As measured, VO2 (C2/m) has a volume of 11.42 Å³/atom (diffraction). Calculations on VO<sub>2</sub>(B) (No. 12) with PBE yield a volume of 11.4 Å³ per atom.

In the lab, Zn3MgO4 (alloy, P63mc) shows a band gap of 3.83 eV (film, optical absorption). Calculations on Zn<sub>3</sub>MgO<sub>4</sub> (No. 156) (+2.4% (0001) biaxial strain) with GW (G0W0@PBEsol) yield a calculated band gap of 2.34 eV.

Calculations on LaK<sub>3</sub>Cl<sub>6</sub> (No. 225) with HSE06@PBE yield a calculated smallest direct gap of 5.767 eV.

With PBE, we obtain for NaCl-type LaAs (-1.2% (001) biaxial strain) (remark: without LO-TO splitting) a highest zone-center phonon frequency of 134 cm⁻¹.